DFT results

TiNbRu2 (P4/mmm, no. 123) / PBEsol / ρ 9.654 g/cm3 / ⟨dNN⟩ 2.652 Å / lattice parameter a 3.057 Å / cell length c 6.311 Å / mean distance between the niobium site and the 14 closest atoms 2.882 Å
GeSi2O6 (C222) / PBEsol / heat of formation -2.42 eV atom⁻¹
Mo6CoIr (Pm-3, no. 200), (111) plane strained biaxially by +1.5% / r2SCAN / magnetic moment 0.37 μ_B/atom
Al2SiO5 (Pnnm, no. 58) / PBE / mean atomic volume 11.0 Å³/atom [expt.: volume 10.69 Å³/atom (diffraction)]
delafossite AgTaN2 (R-3m, no. 166), (11-20) plane strained biaxially by +0.5% / PET-MAD-S 1.6 (machine-learned potential) / strain energy Es 0.845 meV per atom / average in-plane stress (σxx + σyy)/2 (tensile > 0) 2.008 GPa
Zn2SnGeO6 (R3, no. 146) / PBE / mean atomic volume 10.8 Å³/atom
WMo2N3 (Cmc2_1, no. 36), (001) plane strained biaxially by +0.75% / PET-OMAD-S (machine-learned potential) / strain energy Es 2.012 meV per atom / average in-plane stress (σxx + σyy)/2 (tensile > 0) 4.331 GPa
Fe5Pt2Ni3 (P2/m, no. 10), pressure: 4 GPa / r2SCAN / density of electronic states g(E) within roughly 0.2 eV on either side of the Fermi level 0.573 states/eV per atom / spin polarisation of the electronic states near the Fermi level -50.37 % / maximum spin magnetic moment on a single atom 2.971 μB
NaLiTaNbO6 (R3, no. 146) / PW91 / average electron effective mass 1.03 m_0
ZrPtGe2 (Pmn2_1, no. 31), +4.5% shear, axes [010] and [100] / PET-OMAD-S (machine-learned potential) / strain energy Es 7.578 meV per atom / shear stress 3.128 GPa
Li2TaNbO6 (R3, no. 146), (0001) plane strained biaxially by +1.5% / PBE / directionally averaged hole effective mass (harmonic mean) 2.005 m_0 / strain energy Es 2.813 meV per atom / average in-plane stress (σxx + σyy)/2 (tensile > 0) 3.060 GPa
Pd (Fm-3m) / PBE / mean atomic volume 15.3 Å³/atom [expt.: volume 14.75 Å³/atom (diffraction)]
SnS2, atomically thin sheet / LDA / ionization energy 6.91 eV
polar orthorhombic ZrO2 / r2SCAN / lowest zone-center optical phonon frequency (negative if imaginary) 121.4 cm⁻¹ / direction-averaged optical dielectric constant 5.040 / zero-frequency electronic refractive index (directional average) 2.245 [expt.: ZrO2 (phase not stated): electronic permittivity 4.8 (from refractive index squared), refractive index 2.13]
MoVS4 (P-6m2), +2% uniaxial strain along [1-100], other dimensions held / PBEsol / magnetic moment 0.12 μ_B/atom
MnZnS2 (Cm), +1.5% biaxial strain in the (010) plane / RPBE / maximum spin magnetic moment on a single atom 3.986 μB
NbRu3O8 (R-3, no. 148), uniaxial [1-100] strain of -2.4% / MACE-MPA-0 (machine-learned potential) / strain energy Es 3.798 meV per atom / uniaxial normal stress (compression negative) -4.971 GPa
zinc-blende GaN, uniaxial [001] strain of +0.75% / PBE / lowest zone-center optical phonon frequency (negative if imaginary) 510.5 cm⁻¹ / direction-averaged optical dielectric constant 6.155 / zero-frequency electronic refractive index (directional average) 2.481 [expt.: unstrained GaN (zinc blende, F-43m): electronic permittivity 5.35 (single crystal, 300 K); unstrained GaN (zincblende, F-43m): refractive index 2.5 (at 413 nm)]
C54-TiSi2 / revPBE / density of electronic states g(E) within roughly 0.2 eV on either side of the Fermi level 0.376 states/eV per atom
Pb2HfSnO6 (Pmm2) / TPSS / directionally averaged hole effective mass (harmonic mean) 0.659 m_0
CaMgSc4Se8 (F-43m, no. 216) / PBEsol / mean atomic volume 25.5 Å³/atom
Sc4AsN3 (Cm, no. 8) / PBEsol (remark: without LO-TO splitting) / highest-frequency Γ mode without LO–TO splitting 590 cm⁻¹
Ge2SiC (P3m1), at 1.5 GPa / GFN1-xTB (tight binding) / density of electronic states g(E) within roughly 0.2 eV on either side of the Fermi level 0.444 states/eV per atom / Fermi-surface average of vF 5.377 10⁵ m/s
InBa2NbO6 (P4/mmm), at 3 GPa / PBE0 / calculated smallest direct gap 3.476 eV